Simulation summary

We ran PET-OMat-S (machine-learned potential) on PbSnGe2 (space group P-4m2, #115) and found that its elastic tensor component C44 is 29.58 GPa, its Voigt-Reuss-Hill Poisson ratio ν_VRH is 0.268, its isotropic aggregate V_P is 3.387 km s⁻¹, its aggregate shear-wave velocity V_S is 1.907 km s⁻¹ and its Debye temperature from elastic wave velocities is 199.5 K.
We ran GGA-PBE on Y2Ni3PCl (space group R3m) (+2% uniaxial strain along [0001]) and found that its mean strain normal to the load axis is -0.756 %.
When HgCdSTe (space group P3m1, #156) is calculated with GGA-PBEsol, the minimum optical phonon frequency ω_min at the Γ point (imaginary modes negative) is 21.69 1/cm.
We ran GGA-PBE on Ga2InP3 (space group R3, #146) and found that its hole effective mass m_h* harmonically averaged over directions is 0.200 mₑ.
We ran GGA-PBEsol on YNa3Cl6 (space group Fm-3m, #225) and found that its atomic volume is 28.6 A^3/atom. When YNa3Cl6 (P21/c) is measured, the volume is 25.23 Å³/atom (293 K, diffraction).
When ZrVTe8 (space group P422) is calculated with GGA-PBEsol, the atomic volume is 28.5 A^3/atom.
We ran GGA-PBEsol on cubic ScN (-2.4% uniaxial strain along [110]) and found that its atomic volume is 11.0 A^3/atom. Measurements on unstrained ScN (Fm-3m) find a volume of 10.94 Å³/atom (diffraction).
We ran r2SCAN+rVV10 on HfGeTa2O8 (space group Pmm2, #25) and found that its density is 8.955 g cm⁻³, its mean nearest-neighbour (NN) spacing is 2.008 Å, its a is 3.382 Å, its b-axis length is 3.644 Å, its c-axis lattice parameter is 11.15 Å and its Ta-site bond length averaged over the 4 nearest neighbours is 1.963 Å.
When alpha-VSr2O4 (space group I4/mmm, #139) is calculated with GGA-PBEsol, the a is 3.783 Å, the c-axis lattice parameter is 12.60 Å, the density is 5.347 g cm⁻³ and the mean nearest-neighbour (NN) spacing is 2.085 Å. In the lab, it shows a = 3.834, c = 12.587 Å (K2NiF4 type, 200 K, neutron powder diffraction).
When α-Sn (-0.8% uniaxial strain along [001]) is calculated with GGA-PBEsol, the atomic volume is 34.6 A^3/atom. Measurements on unstrained Sn (Fd-3m) find a volume of 34.19 Å³/atom (diffraction).
When CrNaK4O4 (space group Pmmn, #59) is calculated with PBE+U, the atomic volume is 19.8 A^3/atom.
When 2H-MnBaO3 (space group P63/mmc, #194) (spins ferromagnetic) is calculated with LAK, the largest local spin magnetic moment μ_spin is 2.860 Bohr magnetons. When MnBaO3 (P63/mmc) is measured, the ordered moment is 1.31 μB (for Mn, 1.7 K, neutron powder diffraction).
When alpha-AlTi3C2 is calculated with DFT-LDA, the DOS within ~0.4 eV of E_F is 0.327 states/eV per atom.
We ran RPBE on KHgCl3 (space group Pm-3m) and found that its theoretical energy gap is 0.00 eV.
When Pd3Au (space group Pm-3m) (on the lattice of Cu3Au) is calculated with DFT-LDA, the minimum optical phonon frequency ω_min at the Γ point (imaginary modes negative) is 196.9 1/cm.
When VTiO4 (space group Pmn21, #31) is calculated with revTPSS (remark: doubtful: so small a gap may close between the k-points), the theoretical energy gap is 0.06 eV.